| compound | space group | case | functional | remark | result | observed |
|---|---|---|---|---|---|---|
| PbSi$_3$Ge$_4$ | R3m, No. 160 | biaxially strained by -0.75% in the (0001) plane | rev-vdW-DF2 | - | volume per atom 24 Å^3/atom | - |
| Mn2Fe2PdPt | P2/m | on the lattice of Mn2Fe2PdNi | GGA-PBEsol | doubtful | DOS within ~0.2 eV of E$_F$ 1.067 states/eV per atom; spin polarization near the Fermi level -1.48 %; largest on-site spin moment 0.895 μ_B | - |
| Pb4CdSTe4 | R3m | - | r²SCAN | - | harmonic mean of the directional hole effective masses 0.247 m0 | - |
| Ta$_3$W$_5$ | P4/mmm, No. 123 | - | MACE-MPA-0 (machine-learned potential) | - | formation energy from the elements -0.1 eV/atom | - |
| Ti2ZnGa | P4/mmm | - | HSE | without LO-TO splitting | highest Γ-point phonon frequency 324 cm-1 | - |
| Sc2SbAsSe6 | Pm | - | WC | - | computed energy band gap 0.6 eV | - |
| Ni$_2$AgCuIn$_2$ | P3m1, No. 156 | biaxially strained by -3% in the (11-20) plane | HSEsol | - | computed energy band gap 0.0 eV | - |
| Ga$_3$Al$_2$N$_3$P$_2$ | R3m, No. 160 | - | GGA-PBEsol | - | formation energy from the elements -0.5 eV/atom | - |
| La4Ga2Al | R-3m | - | r2SCAN+SOC | - | volume per atom 30 Å^3/atom | - |
| ordered Sn$_{0.25}$Si$_{0.75}$ | R-3m, No. 166 | - | GGA-PBEsol | - | volume per atom 23 Å^3/atom | - |
| copper selenite (CuSeO$_3$) | P-1, No. 2 | under 8 GPa | HSE03 | not the ground state | largest on-site spin moment 0.753 μ_B | CuSeO3 (monoclinic, P21/c) at ambient pressure: ordered moment = 0.46 μB (for Cu, 1.5 K, neutron diffraction) |
| Hg2SiSeS3 | P1 | - | r²SCAN | - | lattice parameter a 5.508 angstrom; unit cell dimension b 5.551 angstrom; c-axis length 6.714 angstrom; density ρ 5.933 g/cm^3; average nearest-neighbor distance 2.287 angstrom | - |
| Pb5HgTe6 | C2/m | - | PET-MAD-S 1.6 (machine-learned potential) | - | formation energy from the elements -0.4 eV/atom | - |
| InAl$_2$PAs$_2$ | I-4m2, No. 119 | under 3 GPa | r²SCAN | - | (V − V$_0$)/V$_0$ -3.657 % | - |
| Li$_3$Sc$_3$Ag$_3$Al$_2$Ga | Imm2, No. 44 | biaxially strained by -0.5% in the (001) plane | GGA-PBEsol | - | lowest optical phonon frequency at Γ (imaginary shown as negative) 75.79 cm-1 | - |
| SnSi$_5$ | P3m1, No. 156 | biaxially strained by +1.5% in the (0001) plane | PBEsol on HSE06 bands+SOC | - | directionally averaged electron mobility at room temperature 393.0 cm²/Vs; electron mobility μ$_n$ (avg. in strained plane, T = 300 K) 471.0 cm²/Vs; electron drift mobility at room temperature, perpendicular to the strain plane 236.9 cm²/Vs; one-third of the trace of the hole mobility tensor at room temperature 1938 cm²/Vs; ⟨μ$_h$⟩ in the strained plane (300 K) 2683 cm²/Vs; hole mobility perpendicular to the strained plane at room temperature 448.2 cm²/Vs | - |
| CaClI | C2/m | -3% uniaxial strain along [001] | G0W0+BSE | - | binding energy of the first direct exciton 0.999 eV; optical gap (lowest bright exciton) 6.101 eV; n at 589 nm including e–h interaction 1.843 | - |
| pyrophyllite dehydroxylate (Al$_2$Si$_4$O$_{11}$) | - | - | DD-PBE0 | - | computed energy band gap 8.7 eV | - |
| Hf2Ag | I4/mmm | - | r²SCAN | doubtful: two programs disagree under PBEsol | c-axis length 11.95 angstrom | - |
| K2Li4AsSb | Pmm2 | - | PET-MAD-S 1.6 (machine-learned potential) | - | isotropic shear modulus μ (Hill approximation) 14.82 GPa; Hill-averaged Young's modulus 35.99 GPa; Poisson's ratio (Voigt–Reuss–Hill average) 0.214; v$_L$ (polycrystal) 4.034 km s⁻¹; transverse sound velocity v$_t$ of the polycrystalline aggregate 2.433 km s⁻¹; θ$_D$^el 273.6 K | - |
| Ni$_3$Ag$_3$Sn$_2$ | P-6m2, No. 187 | - | SevenNet-l3i5 (machine-learned potential) | - | isotropic shear modulus μ (Hill approximation) 27.39 GPa; Hill-averaged Young's modulus 75.89 GPa; C11 144.7 GPa; C12 92.95 GPa; C13 90.41 GPa; C33 158.1 GPa | - |
| KNaLi2Be4SbP3 | Cm | - | GGA-PBEsol | - | volume per atom 17 Å^3/atom | - |
| ordered Ga$_{0.5}$Al$_{0.5}$P | P-4m2, No. 115 | biaxially strained by -0.5% in the (001) plane | TPSS | - | E$_{strain}$ 0.548 meV atom⁻¹; average in-plane normal stress (+ tensile, − compressive) -0.695 GPa | - |
| Cs$_2$NaTlF$_6$ | Fm-3m, No. 225 | - | MS2 | - | volume per atom 18 Å^3/atom | - |
| CsNaHgO$_2$ | I4mm, No. 107 | - | LAK | - | volume per atom 25 Å^3/atom | - |
| Ca$_6$MgCd$_3$Ga$_2$ | I4mm, No. 107 | - | SevenNet-0 (machine-learned potential) | - | C44 15.92 GPa; Poisson's ratio (Voigt–Reuss–Hill average) 0.322; v$_L$ (polycrystal) 3.601 km s⁻¹; transverse sound velocity v$_t$ of the polycrystalline aggregate 1.845 km s⁻¹; θ$_D$^el 203.3 K | - |
| HfS3 | P21/m | +3.6% shear strain between [100] and [010] | MACE-MPA-0+D3(BJ) (machine-learned potential) | - | E$_{strain}$ 2.762 meV atom⁻¹; shear stress τ 1.241 GPa | - |
| YGe$_2$TaO$_8$ | I-4m2, No. 119 | - | GGA-PBEsol | - | formation energy from the elements -2.4 eV/atom | - |
| Hg$_6$S$_2$Te$_3$Se | P1, No. 1 | - | Stillinger-Weber (force field) | - | volume per atom 30 Å^3/atom | - |
| Pb$_4$SnS$_3$Se$_2$ | Imm2, No. 44 | - | r²SCAN | without LO-TO splitting | highest Γ-point phonon frequency 223 cm-1 | - |
| Sr$_3$Ca$_3$PbS$_8$ | R-3m, No. 166 | - | GGA-PBEsol | - | formation energy from the elements -1.8 eV/atom | - |
| scandium monogermanide (ScGe) | Cmcm, No. 63 | - | LDA | - | volume per atom 18 Å^3/atom | - |